DFT results

* LaAl2B2 [P-3m1, No. 164]: GGA-PBEsol V/N 16.1 A^3/atom
* BaPt2Ga2 [I4/mmm, No. 139], with the lattice vectors of BaAu2Ga2: r²SCAN average DOS within approximately ±0.2 eV of the Fermi level 0.520 states/eV per atom, intraband plasma frequency ωp (isotropic average) 5.218 eV, basal-plane Drude plasma energy ħω_p 5.966 eV, unscreened plasma frequency along c 3.241 eV, ρ0λ averaged over transport directions 13.02 10⁻¹⁶ Ω m², basal-plane resistivity scaling figure of merit (ρ0λ) 9.985 10⁻¹⁶ Ω m²
* zinc-blende SiGe [F-43m], +1.5% biaxial strain in the (111) plane: SevenNet-l3i5 (machine-learned potential) V/N 22.3 A^3/atom
* ScTaP2 [P4/mmm]: r²SCAN V/N 17.0 A^3/atom
* Ca2AgGaTe4 [I-42m, No. 121]: DFT-LDA hole effective mass (harmonic mean over directions) 1.374 m₀
* Ba2ZnH6 [P-3m1, No. 164], under biaxial strain of +2.4% in the (0001) plane, other dimensions fixed: r²SCAN energy relative to the unstrained structure 5.609 meV per atom, mean in-plane stress σ∥ (positive = tensile) 2.662 GPa
* BaSr3Hf4O12 [P4/mmm, No. 123]: MVS (remark: doubtful) hole effective mass (harmonic mean over directions) 1.413 m₀
* cubic barium fluoride [Fm-3m, No. 225], +1.6% biaxial strain parallel to (110): GW (G0W0 from r2SCAN) calculated minimum direct band gap 9.853 eV [measured: unstrained BaF2 (Fm-3m): smallest direct gap = 11.0 eV (far-UV reflectance)]
* LiScCuAl [F-43m]: HSE12s (remark: without LO-TO splitting) top zone-centre optical mode 419 cm⁻¹
* scandium(III) sulfide [C2/m, No. 12], -2.25% [010] uniaxial strain: r²SCAN energy relative to the unstrained structure 4.191 meV per atom, longitudinal stress in uniaxial tension (+) or compression (−) -2.826 GPa
* Be3Zn3SeTe5 [P3m1, No. 156]: r²SCAN hole effective mass (harmonic mean over directions) 0.364 m₀
* LaSc3S4 [Pm-3m, No. 221], -0.75% biaxial strain parallel to (001): HSE12 calculated energy band gap 0.00 eV
* Ni2CuAl [Pmmm]: GGA-PBEsol average DOS within approximately ±0.2 eV of the Fermi level 0.344 states/eV per atom, average Fermi velocity 5.467 10⁵ m/s, Voigt–Reuss–Hill shear modulus 75.45 GPa, E_Hill 199.5 GPa, intraband plasma frequency ωp (isotropic average) 5.458 eV, ρ0λ averaged over transport directions 10.66 10⁻¹⁶ Ω m²
* BaMg2SbBi [P3m1]: TM heat of formation -0.69 eV per atom
* Hg4TeSe3 [Pm, No. 6]: PET-OMat-S+D3(BJ) (machine-learned potential) Voigt–Reuss–Hill shear modulus 7.19 GPa, E_Hill 19.47 GPa, highest phonon frequency at q = 0 for the cell used in the calculation 177.7 cm⁻¹, mixing energy relative to HgSe and HgTe in the Pnma structure 5.541 meV per atom, isotropic Poisson ratio (VRH) 0.353
* Na2YScSe2S2 [P2/m, No. 10]: DFT-LDA hole effective mass (harmonic mean over directions) 0.418 m₀, mixing energy relative to Na2YScSe4 and Na2YScS4 in the P2/m structure 4.439 meV per atom
* Cs2Rb2BeAsP [R3m, No. 160]: HSE incompressibility 15 GPa
* HfSnSe3Te [P3m1]: optB88-vdW lowest zone-centre optic mode frequency (negative when imaginary) 25.69 cm⁻¹
* InAl2NAs2 [Imm2, No. 44], -2.25% biaxial strain parallel to (100): DFT-LDA V/N 18.6 A^3/atom
* silica [I-4, No. 82]: HSE06+BSE binding energy of the first direct exciton 1.525 eV, refractive index at λ = 589 nm from the Bethe–Salpeter equation 1.471 [measured: SiO2 (amorphous, silica glass): refractive index = 1.459 (fibre); SiO2 (α-quartz, P3121): exciton binding energy = 0.6 eV (single crystal, approximate, absorption edge minus first exciton peak)]
* CsMgZn3Bi3 [Pmm2, No. 25]: r²SCAN V/N 30.7 A^3/atom
* Sc2YN3 [Immm, No. 71]: DFT-LDA heat of formation -2.21 eV per atom
* TaW4Mo [P-3m1, No. 164]: r²SCAN ρ(300 K) 4.4 micro-ohm cm
* ZnPb5Se6 [C2/m, No. 12]: GLLB-SC calculated energy band gap 1.35 eV